DFT results

Compound	Space group	System	Functional	Remark	Mean atomic volume [Å3/atom]	experimental value
CoIr3Ni	No. 8	-	DFT (r2SCAN)	-	12.9	-
La2SbO2	No. 139	-	DFT-PBEsol	-	22.3	-
YRhC2	Amm2	-1% uniaxial strain along [010]	r2SCAN+D3(BJ)-ATM+SOC	-	13.2	-
LaLuV2O8	No. 119	under biaxial strain of +1% in the (001) plane	PET-MAD-S 1.6 (machine-learned potential)	-	14.2	-
Ti2NiAu	No. 99	under biaxial strain of +2.4% in the (100) plane	hybrid DFT (HSE06)	-	15.3	-
MgScAgNi	No. 216	-	r2SCAN+rVV10	-	16.6	-
In2Al2As3Sb	No. 160	uniaxially strained by +1% along [1-100]	HISS	-	26.8	-
Ca4La3YZn4	No. 8	-	DFT-PBEsol	doubtful: it relaxed to a cell whose proportions differ from the given one's by over 8%	28.4	-
Sb4Se3	R-3m	at 3 GPa	HSE06+D3(BJ)	-	25.1	-
Pb3SnS4	No. 12	-	r2SCAN+rVV10	-	25.7	-
RbMgInF4	No. 107	-	rev-vdW-DF2	-	16.8	-
zinc germanium dinitride	No. 160	-	DFT-PBEsol	-	11.5	ZnGeN2 (Pna21): volume = 11.40 Å³/atom (diffraction)
CsCl-type ScPd	-	-	DFT (r2SCAN)	-	17.9	volume = 17.69 Å³/atom (diffraction)
Ba3MgZn2Cu6	No. 12	-	DFT (r2SCAN)	-	23.1	-
Mg3Zn2O5	No. 166	under biaxial strain of -0.8% in the (0001) plane	PET-OMAD-S (machine-learned potential)	-	9.4	-
H3OCl	No. 160	-	PBEsol+D3(BJ)	-	10.9	-
Ru2CuAl3	No. 156	-	rMS-RPBEl	-	14.1	-
Zr2CN	No. 141	-	PET-OMat-S (machine-learned potential)	-	12.6	-
CsAgTe	No. 129	-	hybrid DFT (HSE06)	-	36.3	-
ZnMoN2	No. 194	under biaxial strain of +1% in the (0001) plane	SevenNet-0 (machine-learned potential)	-	9.8	-
In4P2NSb	No. 156	-	hybrid DFT (HSE06)	-	25.0	-
CoPt5	No. 123	-	EAM (force field)	-	14.3	-
L10 MnPd	No. 123	-	HSE12s	-	15.9	volume = 14.84 Å³/atom (diffraction)
Sc2AlN3	C2/c	-	DFT-PBEsol	-	10.3	-